Computed values

Formula; Symmetry; Case; Method; Remark; Result; measured
trigonal ordered W0.5Mo0.5Se1.75Te0.25; P3m1; -; rev-vdW-DF2; -; "lattice constant a 3.331 angstrom; lattice constant c 26.36 angstrom; mass density 8.128 g/cc; average nearest-neighbor distance 2.561 angstrom"; -
InGa2AlO6; Cm; +0.5% biaxial strain in the (001) plane; DFT-PBE; -; theoretical band gap 2.1 eV; -
HfSi3N4; P4/mmm; -; optB88-vdW; -; mean density of states in a window of roughly ±0.2 eV centred on E_F 0.346 states/eV per atom; -
SiO2; Pna21; +0.75% shear strain between [100] and [010]; DFT-PBE; doubtful; direction-averaged hole mass m_h (harmonic mean) 2.333 m_e; -
hexagonal SnMoSe2Te2; P-6m2; -; PBE+D3(BJ); -; mean density of states in a window of roughly ±0.2 eV centred on E_F 0.325 states/eV per atom; -
cubic RuNi2Ge; Fm-3m; at the lattice parameters of RuNi2Cd; DFT-PBEsol; -; "average nearest-neighbor distance 2.584 angstrom; average of the 8 shortest interatomic distances from the Ge site 2.584 angstrom"; -
monoclinic Mn2Fe3Ni5; P2/m; -; DFT-PBE; -; "lattice constant a 6.240 angstrom; b-axis lattice constant 2.598 angstrom; lattice constant c 7.436 angstrom; mass density 8.093 g/cc; average nearest-neighbor distance 2.506 angstrom; angle β between the conventional lattice vectors a and c 103.7 °"; -
rhombohedral MnBi2Te4; R-3m; under biaxial strain of +3% in the (0001) plane; DFT-r2SCAN; -; theoretical band gap 0.6 eV; unstrained MnBi2Te4 (R-3m): band gap 0.17 eV (single crystal, 30 K, infrared interband onset)
trigonal SnGeSi4; P3m1; [1-100] axis strained uniaxially by +0.75%; GFN1-xTB (tight binding); -; "E_strain 0.339 meV/atom; uniaxial tensile stress (negative in compression) 0.633 GPa"; -
orthorhombic Ba2SrTi3O9; Pmm2; [001] axis strained uniaxially by -3.6%; SevenNet-l3i5+D3(BJ) (machine-learned potential); doubtful; V/N 12 Å³ per atom; -
nickeline (NiAs); P63/mmc; -; WC; -; "mean density of states in a window of roughly ±0.2 eV centred on E_F 0.555 states/eV per atom; mean Fermi velocity ⟨v_F⟩ 5.926 10⁵ m/s"; -
tetragonal KLaHf2O6; P4/mmm; -; SCAN; -; CBM effective mass 0.56 m_e; -